Computed values

Compound	Symmetry	Case	Theory	Remark	Result	expt.
LiRuAs2O6	R3	-	HISS	not the ground state; doubtful	mean electron effective mass 1.75 m_e	-
rhombohedral Zr<sub>3</sub>V<sub>3</sub>N<sub>4</sub>	R32, rhombohedral	-	PBEsol	-	lowest optical phonon at the zone centre (negative if imaginary) 160.0 cm⁻¹; resistivity from phonons at 300 K (in the basal plane) 90.14 μΩ cm; resistivity from phonons at 300 K (along c) 119.0 μΩ cm; electron-phonon coupling constant λ 0.796; electrons' mean free path at 300 K 1.847 nm	-
rhombohedral AuScS<sub>2</sub>	R-3m, rhombohedral	-	DD-r²SCANH	-	calculated band gap 2.32 eV	-
tetragonal YCu<sub>4</sub>Si<sub>2</sub>	I4/mmm, tetragonal	-	HSE06	doubtful: it includes the strain energy of another functional's geometry	formation energy -0.17 eV/atom	-
IrPTe	P213	-	LDA	-	elastic constant C44 93.69 GPa; Poisson's ratio (Hill average) 0.245; longitudinal speed of sound in a polycrystal 5.538 km/s; transverse speed of sound in a polycrystal 3.218 km/s; elastic Debye temperature 406.9 K	-
cubic perovskite BaMoO3	Pm-3m	-0.5% uniaxial strain along [001]	HSE06	without LO-TO splitting	highest zone-center phonon frequency 555 cm-1	-
tetragonal Ti<sub>3</sub>W<sub>2</sub>Al	P4/mmm, tetragonal	-	HISS	-	density of states within about 0.2 eV of the Fermi level 0.617 states/eV per atom	-
monoclinic Mg<sub>2</sub>Bi<sub>3</sub>As	C2, monoclinic	-	r²SCAN	-	formation energy -0.18 eV/atom	-
tetragonal B<sub>2</sub>NP	P-4m2, tetragonal	(001) biaxial strain, ε = -2%	r²SCAN	-	lattice constant a 2.844 Å; lattice constant c 4.171 Å; density 3.278 g/cm³; mean distance to the nearest neighbour 1.717 Å; shortest distance from N to its first shell of neighbours 1.664 Å; longest distance from N to its first shell of neighbours 1.664 Å	-
Al4N3P	P-43m	-	N12-SX	-	calculated smallest direct gap 0.683 eV	-
SrCO3	R3m	-2.25% biaxial strain in the (11-20) plane	r²SCAN	-	volume 12.4 Å³/atom	unstrained SrCO3 (Pnma): volume = 12.76 Å³/atom (diffraction)
trigonal BaGaBi	P3m1, trigonal	-	PET-OMAD-S (machine-learned potential)	without LO-TO splitting	highest zone-center phonon frequency 145 cm-1	-
monoclinic Ba<sub>2</sub>ZnO<sub>2</sub>Cl<sub>2</sub>	C2/m, monoclinic	-	r²SCAN+D3(BJ)-ATM	-	static dielectric constant 10.5	-
tetragonal Hg<sub>5</sub>S<sub>4</sub>Se	I4/mmm, tetragonal	cell parameters taken from Pb<sub>5</sub>S<sub>4</sub>Se	BEEF-vdW	-	density of states within about 0.2 eV of the Fermi level 0.791 states/eV per atom	-
trigonal ZrTi<sub>2</sub>S<sub>3</sub>Se<sub>3</sub>	P3m1, trigonal	-	rVV10	-	density of states within about 0.2 eV of the Fermi level 0.194 states/eV per atom; shear modulus (Hill average) 23.11 GPa; Young's modulus (Hill average) 57.64 GPa; elastic constant C11 114.7 GPa; elastic constant C12 27.61 GPa; elastic constant C13 14.34 GPa	-
monoclinic V<sub>4</sub>Ni	C2/m, monoclinic	-	PET-OMat-S (machine-learned potential)	-	volume 12.8 Å³/atom	-
monoclinic Hg<sub>3</sub>Zn<sub>3</sub>Se<sub>4</sub>Te<sub>2</sub>	Cm, monoclinic	at p = 1 GPa	B1WC	-	calculated smallest direct gap 0.724 eV	-
monoclinic Pd<sub>5</sub>Ge	C2/m, monoclinic	-	r²SCAN	-	lowest optical phonon at the zone centre (negative if imaginary) 66.81 cm⁻¹	-
1T-TaS2	P-3m1	+3.6% uniaxial strain along [11-20]	vdW-DF3-opt1	without LO-TO splitting	highest zone-center phonon frequency 364 cm-1	unstrained TaS2 (2H, P63/mmc): highest zone-centre phonon = 400 cm⁻¹ (Raman spectroscopy)
tetragonal Ti<sub>2</sub>Bi	I4/mmm, tetragonal	(100) biaxial strain, ε = +3%	PET-OMat-S (machine-learned potential)	-	lowest optical phonon at the zone centre (negative if imaginary) 55.87 cm⁻¹	-
ZrNbB4	Pmmm	1 + 1 superlattice	PBEsol	-	electron-phonon coupling constant λ 0.393; electrons' mean free path at 300 K 13.20 nm	-
monoclinic HCFC-31	P2<sub>1</sub>, monoclinic	at p = 4 GPa	PBEsol+D3	without LO-TO splitting	highest zone-center phonon frequency 3109 cm-1	-
orthorhombic Ba<sub>3</sub>Sn<sub>2</sub>O<sub>7</sub>	Cmmm, orthorhombic	-	rigid-ion Morse (force field)	-	volume 15.0 Å³/atom	-
tetragonal PdFeOTe	P4/nmm, tetragonal	uniaxial strain ∥ [110]: -1.5%, transverse dimensions constant	HSE06	doubtful: it relaxed to a cell whose proportions differ from the given one's by over 8%	net magnetic moment 1.12 μB/atom	-